Crystal & Space group & Case & Functional & Remark & Result & expt. \\
\hline
rhombohedral BiFeIn2O6 & R3 & - & hybrid DFT (HSE06) & not the ground state & lattice constant a 5.510 Å; lattice constant c 14.69 Å; density 7.615 g/cm³; mean distance to the nearest neighbour 2.092 Å & - \\
orthorhombic Co5Ga6V & Immm & +3% biaxial strain in the (010) plane & DFT-PBEsol & - & lattice constant a 4.155 Å; lattice constant b 5.631 Å; lattice constant c 12.47 Å; density 8.694 g/cm³; mean distance to the nearest neighbour 2.477 Å; shortest distance from V to its first shell of neighbours 2.550 Å & - \\
monoclinic Cu2HgS2SeSiTe & Cm & +1% uniaxial strain along [001] & hybrid DFT (HSE06) & - & lattice constant a 8.171 Å; lattice constant b 8.028 Å; lattice constant c 6.822 Å; density 5.767 g/cm³; mean distance to the nearest neighbour 2.320 Å; shortest distance from S to its first shell of neighbours 2.149 Å & - \\
monoclinic Ba2InZn2 & C2/c & - & DFT (r2SCAN) & doubtful: two programs disagree under PBEsol & lattice constant a 10.83 Å; lattice constant c 8.980 Å; mean distance from the In site to its 4 nearest neighbours 2.985 Å & - \\
monoclinic Co2Fe3Mn6Ni & Cm & +1.5% biaxial strain in the (001) plane & DFT (r2SCAN) & - & lattice constant a 9.037 Å; lattice constant b 7.412 Å; lattice constant c 8.489 Å; density 9.032 g/cm³; mean distance to the nearest neighbour 2.386 Å; shortest distance from Ni to its first shell of neighbours 2.418 Å & - \\
orthorhombic ordered Mg3PdAl0.5Ga0.5 & Pmm2 & -0.5% uniaxial strain along [010] & DFT (r2SCAN) & - & lattice constant a 4.505 Å; lattice constant b 7.877 Å; lattice constant c 5.347 Å; density 3.985 g/cm³; mean distance to the nearest neighbour 2.600 Å; shortest distance from Ga to its first shell of neighbours 2.499 Å & - \\
triclinic C28H12F4N4O2S2 & P-1 & at 3 GPa & HSE06+D3 & - & lattice constant a 6.550 Å; lattice constant b 7.582 Å; lattice constant c 11.27 Å; density 1.888 g/cm³; mean distance to the nearest neighbour 1.233 Å; shortest distance from F to its first shell of neighbours 1.325 Å & C28H12F4N4O2S2 (P-1): a = 7.971, b = 11.72, c = 7.066 Å (single crystal, 298 K, single-crystal X-ray diffraction, on the paper's own axes) \\
SnSiGe2 & Pmm2 & - & DFT (r2SCAN) & - & lattice constant a 4.124 Å; lattice constant b 4.124 Å; lattice constant c 11.73 Å; density 4.862 g/cm³; mean distance to the nearest neighbour 2.490 Å & - \\
rhombohedral C3Mo2V2 & R3m & at 12 GPa & DFT (r2SCAN) & - & lattice constant a 2.930 Å; lattice constant c 28.55 Å; density 7.739 g/cm³; mean distance to the nearest neighbour 2.056 Å; shortest distance from V to its first shell of neighbours 1.991 Å; longest distance from V to its first shell of neighbours 2.079 Å & - \\
orthorhombic ordered Sn0.5Si0.5O2 & Cmmm & - & DFT-PBEsol & - & lattice constant a 6.275 Å; lattice constant b 6.437 Å; lattice constant c 2.956 Å; density 5.862 g/cm³; mean distance to the nearest neighbour 1.839 Å & - \\
tetragonal Co8PtRh & P4/m & +1% biaxial strain in the (001) plane & DFT (r2SCAN) & - & lattice constant a 5.793 Å; lattice constant c 3.532 Å; density 10.78 g/cm³; mean distance to the nearest neighbour 2.507 Å; shortest distance from Rh to its first shell of neighbours 2.560 Å; longest distance from Rh to its first shell of neighbours 2.567 Å & - \\
tetragonal AsCo2Ni9 & P4/mmm & -1.6% biaxial strain in the (001) plane & DFT-PBEsol & - & lattice constant a 3.431 Å; lattice constant c 10.68 Å; density 9.519 g/cm³; mean distance to the nearest neighbour 2.426 Å; shortest distance from Co to its first shell of neighbours 2.426 Å; longest distance from Co to its first shell of neighbours 2.452 Å & - \\